Simulation summary

PBE predicts that NaLaW2O8 in I-4 has a calculated minimum direct band gap of 4.146 eV. In the lab, NaLaW2O8 (I41/a) shows an optical gap of 4.07 eV (powder, UV absorption spectroscopy).

GW (G0W0@PBEsol) gives orthorhombic ordered Sn0.5Si0.5O2 in Cmmm a calculated minimum direct band gap of 4.167 eV.

PBE0@PBE predicts that hexagonal ordered In0.5Ga0.5Se in P-6m2 has a calculated minimum direct band gap of 1.813 eV.

HSE06@PBE gives trigonal ordered CdS0.5Se0.5 in P3m1 a calculated minimum direct band gap of 1.430 eV.

PBE gives orthorhombic CdZn2Se3 in Cmc21 a calculated minimum direct band gap of 0.911 eV.

WC predicts that a sheet of BiSbI6 (-0.8% biaxial strain in its plane) has a calculated minimum direct band gap of 2.460 eV.

r2SCAN gives Pb2ZrTiO6 in Fm-3m a calculated minimum direct band gap of 2.917 eV.

HSE06@PBE predicts that KNaGeF6 in F-43m (-1% biaxial strain in the (001) plane) has a calculated minimum direct band gap of 8.081 eV.

PBEsol gives S in P3121 a calculated minimum direct band gap of 2.493 eV.

mBJ gives orthorhombic SnGe2O6 in C222 a calculated minimum direct band gap of 4.566 eV.

GLLB-SC predicts that cubic SrTiO3 in Pm-3m (at 6 GPa) has a calculated minimum direct band gap of 4.314 eV. In the lab, SrTiO3 (perovskite, Pm-3m) at ambient pressure shows a smallest direct gap of 3.75 eV (ellipsometry).

LDA predicts that monoclinic Al3Y2B3N8 in Pm (lattice fixed to that of In2Al3B3N8) has a calculated minimum direct band gap of 1.233 eV.

TASK predicts that rhombohedral lithium tantalate (LiTaO3) in R-3c (+3% biaxial strain parallel to (0001)) has a calculated minimum direct band gap of 4.196 eV. In experiments on unstrained LiTaO3 (R3c), the smallest direct gap is 4.9 eV (298 K).

GW (G0W0@PBE) predicts that trigonal InScS3 in P3m1 has a calculated minimum direct band gap of 2.806 eV.

HSEsol predicts that hexagonal Na6PBi in P-6m2 has a calculated minimum direct band gap of 0.331 eV.

r2SCAN predicts that rhombohedral ordered Cd0.5Hg0.5S0.5Se0.5 in R3m (-1% axial strain in the [0001] direction) has a calculated minimum direct band gap of 0.190 eV.

HSE06@PBE predicts that trigonal SnSSe in P-3m1 (+0.5% biaxial strain parallel to (0001)) has a calculated minimum direct band gap of 1.824 eV.

HSE06@PBE predicts that monoclinic Al2GaN3 in Cm (ordering with Cm symmetry, 44% of pairs unlike) has a calculated minimum direct band gap of 4.660 eV. Experimentally, Al2GaN3 (alloy, P63mc) has a band gap of 4.87 eV (film, optical transmittance and reflectance).

B3LYP predicts that orthorhombic AlGaInSb3 in Imm2 (+1% biaxial strain parallel to (100)) has a calculated minimum direct band gap of 1.045 eV.

HSE06 predicts that trigonal CdSnSe2 in P3m1 has a calculated minimum direct band gap of 1.946 eV.

PBEsol predicts that wurtzite GaAs in P63mc (+2.4% uniaxial strain along [0001]) has a calculated minimum direct band gap of 0.200 eV. When unstrained GaAs (zincblende, F-43m) is measured, the band gap is 1.43 eV.

PBEsol gives rhombohedral cesium cadmium chloride (CsCdCl3) in R3m (lattice fixed to that of CsGeCl3) a calculated minimum direct band gap of 2.061 eV. As measured, unstrained CsCdCl3 (P63/mmc) has an optical gap of 4.75 eV (optical absorption).

PBEsol gives rhombohedral ZrLi8O6 in R-3 (under 9 GPa pressure) a calculated minimum direct band gap of 5.353 eV.

HSE03 gives trigonal HgMg2S2Se in P3m1 a calculated minimum direct band gap of 1.421 eV.